1. trigonal Zn₂SeTe (P3m1, no. 156), +3% uniaxial strain along [0001]: SevenNet-l3i5 (machine-learned potential) average volume per atom 27.1 Å3/atom
2. palladium: revTPSS average volume per atom 14.6 Å3/atom; vs measured: volume = 14.71 Å³/atom (diffraction)
3. NbZrN2 (P-6m2): PBEsol average volume per atom 11.1 Å3/atom
4. orthorhombic MgZn₃F₈ (magnesium zinc fluoride) (Immm, no. 71): r2SCAN average volume per atom 11.4 Å3/atom
5. monoclinic zirconium tetraiodide (P2/c, no. 13), +1.2% uniaxial strain along [100]: PET-OMAD-S+D3(BJ) (machine-learned potential) average volume per atom 35.6 Å3/atom
6. Cu2PbGeSe4 (I-4): PET-OMat-S+D3(BJ) (machine-learned potential) average volume per atom 25.0 Å3/atom
7. Ga3AlP2As2 (Cm): GFN1-xTB (tight binding) average volume per atom 22.7 Å3/atom
8. monoclinic Co₂GeSi (P2₁, no. 4), +3% biaxial strain in the (001) plane: PBEsol average volume per atom 11.6 Å3/atom
9. orthorhombic PVO₄ (Cmcm, no. 63), spins ferromagnetic: PBE average volume per atom 11.1 Å3/atom; vs measured: PVO4 (Cmcm): volume = 10.65 Å³/atom (diffraction)
10. trigonal Sn₃Pb₃Si₂ (tin lead silicide) (P3m1, no. 156): PBE average volume per atom 34.6 Å3/atom
11. orthorhombic AlGaPSb (Pmm2, no. 25), -1% biaxial strain in the (010) plane: r2SCAN average volume per atom 24.1 Å3/atom
12. rock-salt zinc oxide (Fm-3m, no. 225): PBE average volume per atom 10.2 Å3/atom; vs measured: ZnO (P63mc): volume = 11.90 Å³/atom (293 K, diffraction)
13. orthorhombic Al₈NiTiPt₂Co₄ (Imm2, no. 44), +3% biaxial strain in the (001) plane: PBE average volume per atom 13.5 Å3/atom
14. orthorhombic Mg₅ZnSe₆ (magnesium zinc selenide) (Cmmm, no. 65): r2SCAN average volume per atom 20.2 Å3/atom
15. tetragonal BaSrHf₂O₆ (barium strontium hafnium oxide) (P4/mmm, no. 123): LDA average volume per atom 13.7 Å3/atom
16. cubic In₄AsN₃ (P-43m, no. 215), +1.5% uniaxial strain along [001]: PBE average volume per atom 19.0 Å3/atom
17. HfSi4C5 (I-4m2): GFN1-xTB (tight binding) average volume per atom 12.2 Å3/atom
18. trigonal tin dioxide (P-3m1, no. 164): r2SCAN+D3(BJ) average volume per atom 13.2 Å3/atom; vs measured: SnO2 (P42/mnm): volume = 11.91 Å³/atom (diffraction)
19. orthorhombic lutetium tantalate (Cmmm, no. 65): SevenNet-0 (machine-learned potential) average volume per atom 13.0 Å3/atom; vs measured: LuTaO4 (P2/c): volume = 11.92 Å³/atom (diffraction)
20. cubic Zr₄Co₇Ge₆ (zirconium cobalt germanide) (Im-3m, no. 229), +3% uniaxial strain along [001]: PBE average volume per atom 14.6 Å3/atom
21. orthorhombic CuGeO₂ (Cmc2₁, no. 36): PBE average volume per atom 12.3 Å3/atom
22. trigonal SnSi₇ (tin silicide) (P3m1, no. 156): GFN1-xTB (tight binding) average volume per atom 23.1 Å3/atom
23. trigonal selenium, at 1.5 GPa: LDA average volume per atom 22.8 Å3/atom; vs measured: Se (P3221) at ambient pressure: volume = 27.10 Å³/atom (diffraction)
24. orthorhombic Ti-Mo compound TiMo₆ (Fmmm, no. 69), -2.4% biaxial strain in the (010) plane: PBEsol average volume per atom 15.0 Å3/atom
25. molysite (ferric chloride) (R-3, no. 148), +3% uniaxial strain along [11-20]: rVV10 (remark: not the ground state) average volume per atom 23.5 Å3/atom; vs measured: unstrained FeCl3 (R-3): volume = 23.04 Å³/atom (diffraction)
26. NiAs-type platinum monobismuthide: PBE average volume per atom 23.7 Å3/atom; vs measured: volume = 22.13 Å³/atom (diffraction)
27. MgCdZn2O4 (P3m1): PBEsol average volume per atom 12.8 Å3/atom
28. hexagonal Sc-Ta-Al compound Sc₂Ta₂Al₃ (P6/mmm, no. 191): PBEsol average volume per atom 17.8 Å3/atom
29. pyrite-type ruthenium disulfide, -1.5% uniaxial strain along [111]: PBE average volume per atom 14.9 Å3/atom; vs measured: unstrained RuS2 (Pa-3): volume = 14.72 Å³/atom (diffraction)
30. monoclinic CdPbO₂ (cadmium lead oxide) (P2₁/m, no. 11): PBE+D3(BJ) average volume per atom 19.0 Å3/atom
31. SrMgFeH6 (F-43m): PBE average volume per atom 9.5 Å3/atom
32. trigonal bismuth monotelluride (P-3m1, no. 164), +1.2% biaxial strain in the (0001) plane: PBE+D3(BJ) average volume per atom 34.0 Å3/atom; vs measured: unstrained BiTe (P-3m1): volume = 33.89 Å³/atom (diffraction)